First-principles data

Ruddlesden-Popper Ba2ZrO4 by DFT-HSE06 -> a-axis length 4.187 Å, c 13.42 Å, mass per unit volume 6.068 g/cm3, ⟨d_NN⟩ 2.249 Å, shortest interatomic distance 2.093 Å [observed: a = 4.205, c = 13.587 Å (diffraction)]
orthorhombic ordered HgS0.4Te0.6 in F222, #22, I-on-Te substitution (site 1 of 2), 1/9 substitution by DFT-r2SCAN -> a-axis length 6.361 Å, cell length b 6.365 Å, c 31.68 Å, mean dopant-site bond length (CN = 4) 3.143 Å, relative variation of the volume per atom 1.754 %
cubic Hf2MoPt in Fm-3m, #225, Zr-on-Hf substitution, 25% Zr-doped by DFT-r2SCAN -> a-axis length 6.586 Å, mean dopant-site bond length (CN = 8) 2.859 Å, relative variation of the volume per atom 0.814 %
monoclinic BaTeO4 in P21/c, #14, H-on-O substitution (site 3 of 4), 1/32 substitution by DFT-HSE06 -> a-axis length 5.947 Å, cell length b 5.087 Å, c 14.72 Å, relative variation of the volume per atom 0.781 %
tetragonal ZrRhPdAl in I-4m2, #119 by DFT-r2SCAN -> a-axis length 4.176 Å, c 7.334 Å
graphite (C) in P63/mmc, #194, S on a lattice site (site 1 of 2), 1/48 substitution by r2SCAN+rVV10 (remark: doubtful: the cell's symmetry or starting geometry may have kept it from a lower structure) -> a-axis length 2.477 Å, c 6.659 Å, mean dopant-site bond length (CN = 3) 1.626 Å, relative variation of the volume per atom 2.193 %
half-Heusler TiFeTe by DFT-HSE06 -> a-axis length 5.797 Å
tetragonal Ta5W in P4/mmm, #123 by DFT-r2SCAN -> a-axis length 3.268 Å, c 9.903 Å, mass per unit volume 17.09 g/cm3, ⟨d_NN⟩ 2.820 Å, shortest interatomic distance 2.795 Å
hexagonal BaCuSi in P-6m2, #187, Mn-on-Cu substitution, 1/12 substitution by DFT-r2SCAN -> a-axis length 4.175 Å, c 5.034 Å, mean dopant-site bond length (CN = 3) 2.500 Å, relative variation of the volume per atom 0.866 %
monoclinic Au7Ag5 in C2/m, #12, Pd-on-Ag substitution (next to 5 Ag and 7 Au), 1/15 substitution by DFT-r2SCAN -> a-axis length 12.42 Å, cell length b 4.132 Å, c 9.102 Å, mean dopant-site bond length (CN = 12) 2.887 Å, relative variation of the volume per atom -0.396 %
triclinic CaSc2Zr3N6 in P-1, #2 by DFT-r2SCAN -> a-axis length 3.243 Å, cell length b 6.531 Å, c 7.274 Å
macedonite (PbTiO3), Si-on-Pb substitution, 1/8 substitution by DFT-r2SCAN -> a-axis length 3.802 Å, c 4.624 Å, relative variation of the volume per atom 0.923 %
scheelite-type SrMoO4 in I41/a, Rb substituting for Sr, 1 in 4 by DFT-r2SCAN -> a-axis length 5.496 Å, c 12.15 Å, mean dopant-site bond length (CN = 8) 2.775 Å, relative variation of the volume per atom 4.236 %
tetragonal LaVO4 in I41/a, #88, Cl-on-O substitution, 12.5% Cl-doped by DFT-HSE06 -> a-axis length 5.394 Å, c 12.43 Å, average nearest-neighbor distance at the doped site 2.503 Å, relative variation of the volume per atom 12.04 %
monoclinic CsCr5S8 in C2/m, #12, Se-on-S substitution (site 1 of 4), 1/16 substitution by DFT-r2SCAN (remark: not the ground state) -> a-axis length 18.18 Å, cell length b 3.522 Å, c 8.849 Å, mean dopant-site bond length (CN = 4) 2.513 Å, relative variation of the volume per atom 0.882 %
tetragonal VWCr2 in P4/mmm, #123, Ta-on-W substitution, 1/8 substitution by DFT-r2SCAN -> a-axis length 4.188 Å, c 2.970 Å, mean dopant-site bond length (CN = 8) 2.589 Å, relative variation of the volume per atom 0.471 %